Simulation summary

NaCrO2 [#12], at 4 GPa / PBEsol / calculated bandgap: 1.37 eV
HfSnCl6 [#149], at 3 GPa / PBE / calculated bandgap: 2.82 eV
SnCSi6 [#111], uniaxial [001] strain of +0.75% / B3LYP (remark: doubtful: the k-points may have missed a band edge, or a crossing of bands) / calculated bandgap: 0.83 eV
Te-I, uniaxial [0001] strain of +2.4% / HSEsol / calculated bandgap: 0.37 eV [measured: unstrained Te (P3121): band gap = 0.33 eV]
Mg2GaAl3O8 [#8], uniaxial [010] strain of -2.4% / LDA / calculated bandgap: 3.44 eV
MgZn4SeTe4 [#44], uniaxial [001] strain of +2.4% / rSCAN / calculated bandgap: 1.57 eV
LuLaTe6 [#38], uniaxial [100] strain of +2.4% / revTPSS / calculated bandgap: 0.00 eV
Sn2S3Se [#156], +1.5% isotropic strain within the (11-20) plane / PBE0@PBE / calculated bandgap: 1.91 eV
Ti3MoSi3Ge [#6] / PBEsol (remark: doubtful: it relaxed to a cell whose proportions differ from the given one's by over 8%) / calculated bandgap: 0.00 eV
Al7As4Sb3 [R3m] / PBE / calculated bandgap: 0.47 eV [measured: Al7As4Sb3 (alloy, F-43m): band gap = 1.64 eV (film, photocurrent spectrum)]
CdBiS2Cl [#62], -2% isotropic strain within the (100) plane / PBE / calculated bandgap: 2.10 eV
CaCdAsBr [#25], at 1 GPa / HSE06@PBE / calculated bandgap: 1.76 eV
wurtzite AlN [P63mc] / PBE / calculated bandgap: 4.03 eV [measured: band gap = 6.2 eV (adamantine, 300 K)]
BaFCl [#129], -1% isotropic strain within the (100) plane / HSE06@PBE / calculated bandgap: 6.81 eV
HgZnS2 [#156] / HSE06@PBE / calculated bandgap: 0.96 eV
Hf3Zr2C5 [R-3m], +5.4% shear strain between [0001] and [1-100] / r2SCAN / calculated bandgap: 0.00 eV
GaAlN2 [#31] / GW (G0W0 from PBEsol) / calculated bandgap: 4.37 eV
RbZnCO3F [#187], at the lattice parameters of KZnCO3F / GW (G0W0 from PBE) / calculated bandgap: 3.47 eV
Sc2AgGeN4 [#187] / PBE / calculated bandgap: 0.00 eV
PbIrPAs [#156] / LDA / calculated bandgap: 0.00 eV
InGa3Al2Sb6 [#8], uniaxial [010] strain of -1.6% / PBE / calculated bandgap: 0.29 eV
Zr6CN3 [#146], ε = +2.25% along [0001], all other strain components zero / LDA / calculated bandgap: 0.00 eV
InB3N4 [#44], at 3 GPa / rev-vdW-DF2 / calculated bandgap: 0.73 eV
MnPtAgSn [#216] / PW91 / calculated bandgap: 0.00 eV